We ran PBE on rhombohedral ZrLa$_{2}$PbO$_{6}$ in #155 and found that its theoretical minimum direct band gap is 1.780 eV.
We ran PBE on rock-salt germanium telluride and found that its theoretical minimum direct band gap is 0.179 eV.
When CLYC (CLYC) (-2.4% uniaxial strain along [001]) is calculated with HSE06@PBE, the theoretical minimum direct band gap is 6.522 eV. Measurements on unstrained Cs2LiYCl6 (Fm-3m) find a band gap of 7.5 eV (estimate from optical spectroscopy).
We ran PBE0@PBE on trigonal Mo$_{2}$S$_{2}$SeTe in #156 (+1% uniaxial strain along [0001]) and found that its theoretical minimum direct band gap is 1.777 eV.
We ran HSE06@PBE on rhombohedral NbTaLi$_{2}$O$_{6}$ in #146 and found that its theoretical minimum direct band gap is 5.476 eV.
When a sheet of BiSbTe$_{3}$ is calculated with HSE06, the theoretical minimum direct band gap is 1.378 eV.
When Ba2BiTaO6 in Amm2 is calculated with r²SCAN, the theoretical minimum direct band gap is 1.215 eV. In experiments on Ba2BiTaO6 (R-3), the band gap is 3.2 eV (film, 40 nm, optical absorption).
We ran HSE06@PBE on orthorhombic LiHS (lithium hydrosulfide) in #26 (-3% uniaxial strain along [010], other dimensions held) and found that its theoretical minimum direct band gap is 4.559 eV.
We ran BLYP on β-Ge3N4 in P63/m and found that its theoretical minimum direct band gap is 1.688 eV.
We ran HSE06@PBE on spinel zinc indate in #227 (+1% biaxial strain in the (001) plane, other dimensions held) and found that its theoretical minimum direct band gap is 2.534 eV.
We ran PBEsol on trigonal Ag$_{3}$CsO$_{2}$ in #164 (-0.8% biaxial strain in the (0001) plane) and found that its theoretical minimum direct band gap is 1.500 eV.
When monoclinic In$_{2}$Sc$_{5}$N$_{7}$ in #12 is calculated with B3LYP, the theoretical minimum direct band gap is 2.375 eV.